{"compound": "m-lithium metazirconate", "system": "biaxially strained by +1% in the (001) plane", "method": "mBJ", "remark": "doubtful", "hole effective mass (harmonic mean over directions) [mₑ]": 1.780}
{"compound": "bcc molybdenum", "measured": "shear modulus 125.6 GPa (bcc, polycrystal, 293 K), Young's modulus 317 GPa (bcc, 294 K), C11 460 GPa (bcc, single crystal, 298 K), C12 163 GPa (body-centered cubic, quoted earlier experiment), C44 109 GPa (bcc, single crystal), Poisson's ratio 0.32", "method": "SevenNet-0 (machine-learned potential)", "VRH shear modulus G [GPa]": 15.99, "Young's modulus (Voigt–Reuss–Hill average) [GPa]": 46.98, "C11 [GPa]": 321.0, "C12 [GPa]": 217.4, "C44 [GPa]": 5.20, "ν_VRH": 0.469}
{"compound": "trigonal ordered W0.5Mo0.5S1.5Se0.5", "space_group": "P3m1, No. 156", "method": "PBE+D3(BJ)", "K0 [GPa]": 62}
{"compound": "hexagonal Ru2B3", "space_group": "P6_3/mmc, No. 194", "system": "under biaxial strain of +1% in the (0001) plane, other dimensions fixed", "method": "DFT (PBEsol)", "mean density of states in a window of roughly ±0.2 eV centred on EF [states/eV per atom]": 0.207, "elastic strain energy [meV per atom]": 4.028, "average in-plane stress (tensile positive) [GPa]": 6.695}